Simulation summary

We ran rVV10 on C10H8Cl2F2N2Pt (P-1, no. 2) (at 1.5 GPa) and found that its calculated band gap is 2.16 eV. When 1T-NbS2 (at 1 GPa) is calculated with HLE17, the density of states within about 0.2 eV of the Fermi level is 0.685 states/eV per atom and the mean Fermi velocity is 3.856 10⁵ m/s. We ran r²SCAN on CsHgBr3 (Pm-3m, no. 221) and found that its lattice constant a is 5.608 Å, its density is 5.396 g/cm³ and its mean distance to the nearest neighbour is 3.037 Å. Experimentally, it has a = 5.78 Å (E2_1 (perovskite type), listed as cubic, diffraction). We ran PET-MAD-S 1.6 (machine-learned potential) on In4P2BiSb (Pm) (Pm order with 83% unlike pairs) and found that its transverse speed of sound in a polycrystal is 2.013 km/s and its elastic Debye temperature is 213.7 K. When Sc4SnSe3 (Cmmm, no. 65) is calculated with HISS, the elastic Debye temperature is 375.9 K. When PbHg3SSe3 (P3m1, no. 156) (-4.5% biaxial strain in the (0001) plane) is calculated with vdW-DF, the energy relative to the unstrained cell is 25.38 meV/atom and the mean in-plane stress, positive in tension is -2.686 GPa. When Cu2CdSiTe4 (Ama2) (+4.5% shear strain between [100] and [010]) is calculated with r2SCAN0, the calculated smallest direct gap is 2.047 eV. When PbSn2HgS4 (P2/m, no. 10) is calculated with r²SCAN, the density of states within about 0.2 eV of the Fermi level is 0.164 states/eV per atom. When 4H-ZnS (P6_3mc, no. 186) (started as P63mc) is calculated with r²SCAN (remark: without LO-TO splitting), the highest zone-center phonon frequency is 340 cm-1. In the lab, ZnS (F-43m) shows a highest zone-centre phonon of 277 cm⁻¹ (Raman scattering at room temperature). When VRu2MoN4 (P3m1) is calculated with MACE-MPA-0 (machine-learned potential), the volume is 9.4 Å³/atom. When SrCaMg2Cu4 (P4/mmm, no. 123) is calculated with HSE, the calculated band gap is 0.00 eV. When SnGe2SiO8 (Cmmm, no. 65) (+1.6% uniaxial strain along [010]) is calculated with MACE-MPA-0 (machine-learned potential), the volume is 10.1 Å³/atom.